Simulation summary

LDA gives Ga2At3 (space group No. 141) (biaxial ε∥ = +1.5%, (110) plane) (remark: doubtful) an electronic DOS in a window of about ±0.2 eV centered on the Fermi energy of 0.147 states/eV per atom.
PBEsol predicts that fluorite-type CoSi2 (space group Fm-3m) (+2% biaxial strain in the (001) plane) has a volume per atom of 12.7 Å³ per atom. In experiments on unstrained CoSi2 (Fm-3m), the volume is 12.87 Å³/atom (diffraction).
r2SCAN predicts that YAgSi (space group No. 186) (fixed YAgGe cell) (remark: doubtful) has an e-ph resistivity at 300 K (I ∥ ab) of 38.81 μΩ·cm, a phonon contribution to the c-axis resistivity at 300 K of 127.7 μΩ·cm, a total EPC strength λ of 0.105 and a mean free path le of conduction electrons at 300 K of 25.47 nm.
r2SCAN gives BaCd5 (space group No. 191) (fixed BaAg5 cell) (remark: doubtful) an electronic DOS in a window of about ±0.2 eV centered on the Fermi energy of 0.357 states/eV per atom.
LDA gives Ir5Co3 (space group No. 123) a net magnetization of 0.36 Bohr magnetons per atom.
EAM (force field) predicts that Ta2W2Mo (space group No. 12) has a bulk elastic modulus of 248 GPa.
optB88-vdW gives AuSn2 (space group No. 166) an electronic DOS in a window of about ±0.2 eV centered on the Fermi energy of 0.537 states/eV per atom and an average Fermi velocity of 9.038 10⁵ m/s.
SevenNet-l3i5 (machine-learned potential) predicts that Ba2Zn3Ag (space group No. 166) has a bulk elastic modulus of 33 GPa.